Computed values

PET-MAD-S 1.6 (machine-learned potential) gives Li<sub>2</sub>InAlS<sub>4</sub> (I-42m) a K<sub>0</sub> of 47 GPa.

In experiments on TiTe (P63/mmc), the volume is 20.34 Å³/atom (diffraction). DFT-LDA gives TiTe (I4<sub>1</sub>md) a volume of 20 Å3/atom.

optPBE-vdW predicts that Ti<sub>6</sub>Zn<sub>2</sub>C (P4/mmm) has a calculated bandgap energy of 0.0 eV.

DFT-LDA gives HfTiTe<sub>4</sub> (P2/m) (at 3 GPa) a density of states within about 0.2 eV of the Fermi energy of 0.394 states/eV per atom.

r2SCAN meta-GGA gives ScInAlN3 (P3m1) (-0.75% uniaxial strain along [1-100]) a volume of 11 Å3/atom.

vdW-DF-cx predicts that TaNi<sub>2</sub>As<sub>2</sub> (P-3m1) (on the lattice of HfNi2As2) has a density of states within about 0.2 eV of the Fermi energy of 0.499 states/eV per atom.

HSE06+BSE gives CsKGe<sub>2</sub>F<sub>6</sub> (Pm) a binding energy of the lowest zero-momentum exciton of 1.755 eV, an excitation energy of the lowest-lying bright excitonic state of 3.251 eV and a refractive index at λ = 589 nm from the Bethe–Salpeter equation of 1.760.

HSE06 hybrid DFT predicts that MgPb<sub>4</sub>S<sub>5</sub> (R-3m) has a calculated minimum direct band gap of 1.069 eV and a hole effective mass (harmonic mean over directions) of 0.187 m_e.